DFT results

β-Mg2Si
functional: PBE0
calculated E_g: 1.17 eV
experiment: band gap 0.77 eV (extrapolated to 0 K)

bismuthinite (Bi2S3) [Pnma, no. 62], on the r2SCAN+rVV10 structure
functional: G0W0@r²SCAN, plus r²SCAN's shift by spin-orbit coupling
calculated E_g: 1.49 eV
experiment: band gap 1.25 eV (orthorhombic)

Na2Te [Fm-3m]
functional: vdW-DF3-opt2
calculated E_g: 2.00 eV

EuO [Fm-3m]
functional: r²SCAN+D3
calculated E_g: 0.00 eV
experiment: optical gap 1.12 eV (fcc, 4f7 to 5d t2g gap)

trigonal PtSe2 [P-3m1, no. 164]
functional: r²SCAN-L
calculated E_g: 0.41 eV
experiment: PtSe2 (1T, P-3m1): band gap 0.62 eV (film, bilayer, scanning tunneling spectroscopy)

orthorhombic Dy4GaSbS9 [Aea2, no. 41]
functional: HSEsol
remark: 4f levels left out
calculated E_g: 3.03 eV
experiment: band gap 2.58 eV (orthorhombic)

inverse spinel Fe2TiO4 [Imma, no. 74]
functional: r²SCANh
calculated E_g: 0.54 eV
experiment: Fe2TiO4 (Fd-3m): band gap 2.12 eV

rhombohedral NdAlO3
functional: HSE06 hybrid DFT
remark: 4f levels left out
calculated E_g: 5.84 eV

monoclinic LiAlSi2O6 [C2/c, no. 15]
functional: HSEsol
calculated E_g: 7.58 eV

Magnéli phase V5O9 [P-1]
functional: rev-vdW-DF2
calculated E_g: 0.00 eV
experiment: band gap 0.2 eV

scheelite-type NaIO4 [I41/a]
functional: HSEsol
calculated E_g: 4.03 eV

monoclinic K3Ta2AsSe11 [Cc, no. 9], on the r2SCAN+rVV10 structure
functional: G0W0@PBE
calculated E_g: 2.15 eV

orthorhombic Cu2CdGeS4
functional: BEEF-vdW
calculated E_g: 0.36 eV
experiment: band gap 2.05 eV (orthorhombic)

orthorhombic SbF3 [Ama2, no. 40]
functional: HSE06 hybrid DFT
calculated E_g: 5.75 eV
experiment: optical gap 4.3 eV (UV-vis-NIR absorption edge)

calcite-type GaBO3 [R-3c, no. 167], on the r2SCAN structure
functional: DD-RSH-CAM with spin-orbit coupling
calculated E_g: 7.99 eV

cooperite (PtS), on the r2SCAN structure
functional: DD-RSH-CAM with spin-orbit coupling
calculated E_g: 1.48 eV
experiment: optical gap 0.8 eV (tetragonal, B17, polycrystal)